DFT results

| compound | symmetry | system | functional | result | experiment |
|---|---|---|---|---|---|
| FeOCl-type titanium nitride bromide | - | under biaxial strain of +0.75% in the (001) plane | DFT-LDA | volume 17.1 Å³/atom | unstrained TiNBr (Pmmn): volume 18.26 Å³/atom (diffraction) |
| KLaZr2O6 | Amm2 | - | GGA-PBEsol | hole mass (harmonic mean over directions) 1.387 m_e | - |